DFT results

TiFe (Pm-3m) / r2SCAN / a-axis length: 2.937 Å [experimental value: a = 2.979 Å]
CeRhAs (Pnma) / r²SCAN+D4 / cell volume per atom: 20.0 Å3/atom [experimental value: volume 19.92 Å³/atom (diffraction)]
C14 Laves phase NbFe2 (P63/mmc), on the r2SCAN structure / RPA / cohesive energy per atom: 5.25 eV atom⁻¹
YAG (Y3Al5O12) (Ia-3d) / revPBE (remark: without LO-TO splitting) / highest Γ-point phonon frequency: 818 cm^-1 [experimental value: highest zone-centre phonon 857 cm⁻¹ (garnet, powder, 300 K, Raman spectroscopy)]
Be (beryllium) (P63/mmc) / PBE+D3 / B0: 134 GPa [experimental value: bulk modulus 114 GPa (isotropic)]
UO2 (Fm-3m) / LDA / a-axis length: 5.318 Å [experimental value: a = 5.468 Å (fluorite)]
Zn2MoO4(TeO3) (P21) / MS2 / cell volume per atom: 14.1 Å3/atom [experimental value: volume 14.14 Å³/atom (293 K, diffraction)]
chalcopyrite ZGP / r²SCAN+rVV10 / isotropic modulus of rigidity: 55.4 GPa / effective isotropic Young modulus Y: 137 GPa / isotropic Poisson's ratio: 0.237 / elastic modulus C11: 138 GPa / elastic modulus C12: 60.4 GPa / elastic modulus C13: 62.4 GPa